Computed values

Formula	Symmetry	Case	Method	Remark	Calculated band gap [eV]	expt.
r-BN	R3m	-1.5% biaxial strain in the (0001) plane	DD-RSH-CAM	-	6.55	unstrained BN (3-layer polytype, R3m): optical gap 5.95 eV (8 K, micro-photoluminescence)
monoclinic Ag3Cd2BiO6	C2/m	(010) plane strained biaxially by -2%	DFT-HSE06	doubtful	0.87	-
tetragonal CdCoSnSe4	I-4	-	DFT-HSE06	not the ground state	1.72	-
tetragonal BaTi2As2O	P4/mmm	-	AM05	-	0.00	-
cubic BeTe	Fm-3m	-	r2SCAN+rVV10	-	0.00	BeTe (F-43m): band gap 2.8 eV
orthorhombic La3NbO7	Cmcm	-	DFT-HSE06	-	4.46	La3NbO7 (phase not stated): band gap 3.9 eV (powder)
triclinic VTaGe4	P-1	-	HSE12	-	0.00	-
monoclinic Cu2ZnIn2Se4S	Cm	-	HSE12s+SOC	-	1.22	-
hexagonal Ca2NI	P63/mmc	-	B3LYP	-	3.90	-
tetragonal HfTaGa	P4/nmm	-	SCAN	-	0.00	-
orthorhombic Ga3AlN2Sb2	Cmm2	-	MGGAC	-	0.00	-
tetragonal MgZn3Zr4Rh4	I4mm	uniaxial strain ε = -1.6% along [001]	DFT-HSE06	-	0.00	-
AuPbCl3	Pm	on the lattice of AgPbCl3	HISS	-	4.70	-
rhombohedral MgZnSeTe	R3m	(0001) plane strained biaxially by -1.6%	PBEsol+D3	-	1.46	-
orthorhombic Ba2Cu	Amm2	-	DFT-HSE06	-	0.00	-
LuCo2BGe	I4mm	on the lattice of LaCo2BGe	DFT-PBEsol	-	0.00	-
trigonal ordered Zr0.5Ti0.5S2	P-3m1	-	HSE06+D3(BJ)	-	1.04	-
hexagonal ordered ZnS0.5Se0.5	P63mc	-	AK13	-	2.95	-
Mg3Cd3Se5Te	P3m1	-	PBEsol0+SOC	-	1.67	-
HfTa2Zr3N6	P-6m2	on the lattice of HfTa2Nb3N6	HISS	-	0.00	-
monoclinic LaYSc2Ge2O10	C2	-	B3PW91	-	5.78	-
tetragonal ordered Mg0.4Zn0.6O	I4/mmm	(001) plane strained biaxially by +3%	DFT-HSE06	-	3.21	Mg0.4Zn0.6O (alloy, wurtzite, P63mc): optical gap 4.35 eV (film, 298 K, approximate, excitonic absorption edge, barrier layers, optical transmittance)
cubic YAlF6	Fm-3m	(001) plane strained biaxially by +1.5%	DFT-HSE06	-	9.39	-
trigonal Ag2ZnGa2	P-3m1	-	optB88-vdW	-	0.00	-
monoclinic In4BAs2PSb2	Cm	-	DFT-HSE06	-	0.39	-
cubic Y6AlGaN2	Fm-3m	+6.75% [110]/[001] shear strain	HISS	-	0.00	-
rhombohedral MgSnBr6	R-3	(0001) plane strained biaxially by +1.5%	GW (G₀W₀@HSE06)	-	3.17	-
monoclinic NbTa2C3	C2/m	-	DFT-HSE06	-	0.00	-
hexagonal TiAuZn4	P6/mmm	-	DFT-HSE06	-	0.00	-
monoclinic RbNaMgO2	C2/c	(001) plane strained biaxially by +1.5%	GW (G₀W₀@HSE06)	-	5.34	-
monoclinic In2S3	C2/m	-	DD-RSH-CAM	-	2.09	In2S3 (I41/amd): band gap 2.1 eV
monoclinic BaSiP2O8	C2/m	at 3 gigapascals	DFT-HSE06	-	7.58	-